DFT results

Task: estimate the DFT-LDA result for CuSbS2 [Pmn21].
Answer: D(E) averaged from about 0.2 eV below to about 0.2 eV above E_F 0.098 states/eV per atom

Q: What does Buckingham (force field) give for rutile TiO2 [P42/mnm] (-1.2% biaxial strain in the (100) plane)?
A: The V/N is 10.0 Å^3/atom.
Experimentally, unstrained TiO2 (P42/mnm) has a volume of 10.41 Å³/atom (diffraction).

Q: What does LAK give for NaSbTe2 [R-3m, No. 166]?
A: The formation energy is -0.45 eV/atom.

Task: estimate the DFT-LDA result for ordered MoSe1.5Te0.5 [P3m1, No. 156] (-0.75% uniaxial strain along [0001]).
Answer: strain energy 0.241 meV atom⁻¹ and σ_uniaxial (tensile > 0) -0.510 GPa

Task: estimate the HSE06 hybrid DFT result for GaCuCl4 [Cmmm, No. 65] (at 2 GPa).
Answer: calculated E_g 1.62 eV

Task: estimate the CHGNet 0.3.0 (machine-learned potential) result for CuAu-I ordered InGaAs2 [P-4m2] (+0.8% biaxial strain in the (001) plane).
Answer: minimum optical phonon frequency ω_min at the Γ point (imaginary modes negative) 51.56 1/cm

Q: What does PBE+D3 give for ordered In0.5Al0.5N [Cm, No. 8]?
A: The calculated E_g^dir is 1.264 eV.
Experimentally, In0.5Al0.5N (alloy, wurtzite, P63mc) has an optical gap of 2.56 eV (film, sputtered on sapphire, degenerate n-type 10^20-10^21 cm-3, Burstein-Moss shifted).

Task: estimate the DFT (PBEsol) result for SrLa2P2Cl2 [Cc] (+0.5% biaxial strain in the (001) plane).
Answer: lattice constant a 9.152 Å, b lattice parameter 12.69 Å, lattice parameter c 7.425 Å, ρ_calc 4.593 g cm⁻³, avg. NN distance r_NN 2.872 Å and smallest first-neighbour distance of chlorine 2.891 Å